First-principles data

compound; space group; case; method; remark; result; observed
AlLi2SbZn2; #160; -; DFT (LDA); -; "length of lattice vector a 4.345 angstrom; lattice constant c 19.25 angstrom; density 4.645 g/cm³; average distance from each atom to its closest neighbor 2.614 angstrom; minimum first-shell distance around Li 2.671 angstrom; first-shell Li bond distance (max.) 3.276 angstrom"; -
ordered In0.875Al0.125P; #111; -; DFT-r2SCAN; -; harmonic average of the effective mass of holes over crystal directions 0.208 m_e; -
ordered CoGe0.5Si0.5; #31; -; RPBE; -; "N(E) within ~0.2 eV of EF 0.479 states/eV per atom; spin polarization near the Fermi level -21.59 %; maximum local spin moment 0.430 Bohr magnetons"; -
Co2Li11; I-43m; -; DFT-PBEsol; not the ground state; "density 1.566 g/cm³; average distance from each atom to its closest neighbor 2.647 angstrom; length of lattice vector a 9.374 angstrom; mean distance between the Li site and its first-shell neighbors 2.872 angstrom"; -
PtTe4Ti; #10; -; vdW-DF-C09; -; "N(E) within ~0.2 eV of EF 0.575 states/eV per atom; maximum local spin moment 0.000 Bohr magnetons"; -
cobalt monoboride (CoB); #62; pressure: 10 GPa; DFT-PBE; doubtful; N(E) within ~0.2 eV of EF 0.172 states/eV per atom; -
ordered Hf0.5Ti1.5N; #38; under biaxial strain of +1% in the (010) plane; DFT-PBEsol; -; computed Eg 0.00 eV; -
trigonal Se; P3221; -; HSE06@PBE; -; computed Eg (direct) 1.082 eV; smallest direct gap 1.95 eV (at an unstated temperature)
ordered GaSb0.25P0.75; #215; -; DFT-PBEsol; -; atomic volume 22.0 Å3/atom; -
NbCrN2; P4/mmm; +3% uniaxial strain along [100], other dimensions held; DFT-PBEsol; doubtful; E(ε) − E(0) 12.59 meV atom⁻¹; -
CFKO3Sr; #187; under biaxial strain of +1% in the (0001) plane; DFT-PBEsol; -; "E(ε) − E(0) 1.176 meV atom⁻¹; average of the two in-plane principal stresses (tension taken as positive) 1.173 GPa"; -
Hg6O7Si2; -; free-standing 2D crystal, uniaxial Δa/a0 = +1.2%, with a the shortest lattice vector; PET-MAD-S 1.6 (machine-learned potential); -; "E(ε) − E(0) 0.357 meV atom⁻¹; uniaxial membrane stress (negative in compression) 0.251 N/m"; -